Simulation summary

InAl3N2As2 (P3m1) | PET-OMat-S (machine-learned potential) | lowest optical phonon at the zone centre (negative if imaginary) 53.66 cm⁻¹
gamma-VH2 (Fm-3m), neutral O interstitial, 24-atom cell, V-rich | LDA | defect formation energy -1.42 eV
scandium manganese carbide (Sc3MnC3) (Cmcm) | BEEF-vdW | density of states within about 0.4 eV of the Fermi level 0.564 states/eV per atom
Ca2Zn2In intermetallic (P4/mbm), substitutional Al impurity at the In site (Al_In), 1/6 substitution | LDA (remark: doubtful: it includes the strain energy of another functional's geometry) | substitution energy 0.62 eV
AuCu4Sn3 intermetallic (Pmm2), neutral Sn on the Au site (Sn_Au), 32-atom host supercell | PBEsol | density of states within about 0.4 eV of the Fermi level 0.348 states/eV per atom
Nb6Mn5Ru intermetallic (Immm), (001)-oriented surface, d_slab = 19.4 Å | PBEsol | surface energy 2.84 J/m2
BrF6K (R-3m), (11-20)-oriented surface, d_slab = 3.8 Å | optPBE-vdW | calculated smallest direct gap 4.154 eV
MgHf2O5 (Cmcm) | r²SCAN-L (remark: doubtful: it includes the strain energy of another functional's geometry) | energy of formation -3.52 eV/atom
Fe2Pd5 intermetallic (C2/c) | EAM (force field) | shear modulus (Hill average) 50.70 GPa | Young's modulus (Hill average) 139.4 GPa | Poisson's ratio (Hill average) 0.375 | longitudinal speed of sound in a polycrystal 4.819 km/s | transverse speed of sound in a polycrystal 2.154 km/s | elastic Debye temperature 300.4 K
lead cadmium zinc selenide (PbCdZn2Se4) (I-4), substitutional Li impurity at the Pb site (Li_Pb), 1/4 substitution | r2SCAN (remark: doubtful) | net spin moment of the cell 0.111 μB | largest spin moment on one atom 0.065 μB
AlLiP2S6 (C2/c), sheet, N = 2 layers | HSEsol | calculated band gap 3.79 eV
TiW7 intermetallic (P-4m2), substitutional Hf impurity at the W site (Hf_W) (site 2 of 3), 1/28 substitution | r²SCAN+SOC | density of states within about 0.4 eV of the Fermi level 0.643 states/eV per atom
palladium tin selenide (PdSnSe2) (R-3m), (11-20)-oriented surface, d_slab = 3.9 Å | r2SCAN | density of states within about 0.2 eV of the Fermi level 0.438 states/eV per atom
vanadium chromium gallium selenide (V2Cr2GaSe8) (Imm2), (110)-oriented surface, d_slab = 10.1 Å | HSEsol (remark: doubtful: this k-mesh is coarse for a metal) | electron affinity 4.82 eV
titanium silicide (TiSi2) (P3212), substitutional Al impurity at the Ti site (Al_Ti), 1/9 substitution | SCAN+rVV10 (remark: doubtful: the average over energy may be far from the value at the Fermi level itself, and can even change the other way) | density of states within about 0.4 eV of the Fermi level 0.375 states/eV per atom
Al4AsIn2N5 (P3m1) | r²SCAN+D4 | calculated gap between filled and empty levels 0.000 eV
cesium rubidium oxide (CsRbO) (R3m), (11-20)-oriented surface, d_slab = 8.2 Å | HSE06 | calculated smallest direct gap 1.458 eV
Ge4C (C2/m) | PBEsol | lattice constant a 19.18 Å | lattice constant b 3.672 Å | lattice constant c 5.282 Å | density 5.605 g/cm³ | mean distance to the nearest neighbour 2.103 Å | β of the conventional cell 105.5 °
cadmium zinc telluride (CdZn2Te3) (C2221) | LDA | calculated widest gap near the Fermi level 0.789 eV | calculated gap between filled and empty levels 0.789 eV
zirconium gold boride (Zr2AuB2) (Cmmm), (110)-oriented surface, d_slab = 12.2 Å | PBEsol | surface energy 2.73 J/m2
tantalum tin sulfide (TaSnS4) (C2/m), sheet, N = 5 layers | rev-vdW-DF2 (remark: doubtful) | work function 5.99 eV
PdIn2 intermetallic (Fddd), (010)-oriented surface, d_slab = 4.9 Å | WC | work function 4.04 eV
AgCo4MnSe3Te5 (Cm) | PBEsol+DMFT | largest lasting moment of a d shell in the paramagnet 3.842 μB | largest instantaneous moment of a d shell 3.947 μB
double perovskite Ba2MgMoO6, substitutional Au impurity at the Mg site (Au_Mg), 1/4 substitution | HSE06 (remark: doubtful) | calculated widest gap near the Fermi level 0.772 eV | net spin moment of the cell 0.250 μB | largest spin moment on one atom 0.126 μB; vs lab value: undoped Ba2MgMoO6 (Fm-3m): band gap = 2.7 eV (powder, diffuse reflectance)